With MACE-MPA-0+D3(BJ) (machine-learned potential), we obtain for ZrNI [R-3m] (-1.5% biaxial strain in the (0001) plane) a volume of 20.4 A^3/atom.
Calculations on monoclinic Cd3Zn5O8 [#6] with MACE-MPA-0+D3(BJ) (machine-learned potential) yield a volume of 13.6 A^3/atom.
Calculations on In2Sc3N5 [R-3m] with CHGNet 0.3.0 (machine-learned potential) yield a volume of 12.1 A^3/atom.
As measured, AgAl (R-3m) has a volume of 17.18 Å³/atom (diffraction). Calculations on AgAl [P-3m1] with PBEsol yield a volume of 16.4 A^3/atom.
Calculations on rhombohedral SnSi4Ge5 [#160] with PET-OMAD-S (machine-learned potential) yield a volume of 22.5 A^3/atom.
With PET-OMAD-S+D3(BJ) (machine-learned potential), we obtain for tetragonal Hg2SSe [#115] a volume of 26.2 A^3/atom.
With PBEsol, we obtain for rhombohedral Mg6TeSO12 [#148] a volume of 10.4 A^3/atom.
Calculations on orthorhombic GdAgSiO4 [#62] with PBE+U yield a volume of 14.4 A^3/atom.
Experiment gives unstrained ReO3 (Pm-3m) a volume of 13.02 Å³/atom (diffraction). Calculations on cubic ReO3 [#221] (+1% [001] uniaxial strain) with r²SCAN yield a volume of 13.5 A^3/atom.
With LDA, we obtain for monoclinic Br2Cl3F3 [#8] (-1.2% [010] uniaxial strain) (remark: doubtful: it relaxed to a cell whose proportions differ from the given one's by over 8%) a volume of 18.6 A^3/atom.
Calculations on Cd2SSe [P3m1] (+2% uniaxial strain along [0001]) with Stillinger-Weber (force field) yield a volume of 26.5 A^3/atom.
Experimentally, unstrained CuGaO2 (R-3m) has a volume of 11.32 Å³/atom (diffraction). Calculations on orthorhombic CuGaO2 [#36] (+1.6% [001] uniaxial strain) with rev-vdW-DF2 yield a volume of 11.8 A^3/atom.
With PBE, we obtain for monoclinic SnSi2O6 [#5] (-0.5% [100] uniaxial strain) a volume of 14.8 A^3/atom.
With GFN1-xTB (tight binding), we obtain for trigonal In4SbAs3 [#156] ((0001) plane strained biaxially by +0.8%) a volume of 29.9 A^3/atom.
With PBEsol, we obtain for trigonal MnTiPSb [#156] (under an applied pressure of 2 GPa) a volume of 16.3 A^3/atom.
With r2SCAN+rVV10, we obtain for tetragonal Rh3PtNi2Al6 [#99] ((001) plane strained biaxially by -0.75%) a volume of 12.8 A^3/atom.
With MACE-MPA-0 (machine-learned potential), we obtain for monoclinic Rb6ClBr5 [#12] ((100) plane strained biaxially by +0.5%) a volume of 36.2 A^3/atom.
Experiment gives BaSnO3 (Pm-3m) a volume of 13.87 Å³/atom (diffraction). With SevenNet-l3i5 (machine-learned potential), we obtain for rhombohedral BaSnO3 [#167] a volume of 14.7 A^3/atom.
In experiments on Ag (Fm-3m), the volume is 17.06 Å³/atom (diffraction). With PET-OMat-S (machine-learned potential), we obtain for 3C-Ag a volume of 17.9 A^3/atom.
With MACE-MPA-0 (machine-learned potential), we obtain for HfW [R-3m] a volume of 18.8 A^3/atom.
With PET-OMat-S (machine-learned potential), we obtain for CoPt2Ni [Pmmm] (+3% biaxial strain in the (100) plane) a volume of 13.9 A^3/atom.
Calculations on PbSiP2 [P3m1] (at 2 GPa) with LDA yield a volume of 23.8 A^3/atom.
With MACE-MPA-0+D3(BJ) (machine-learned potential), we obtain for trigonal ScCu2GaO4 [#164] (under an applied pressure of 6 GPa) a volume of 11.6 A^3/atom.
Calculations on orthorhombic CaZrSn2Si2 [#44] with PBE yield a volume of 23.9 A^3/atom.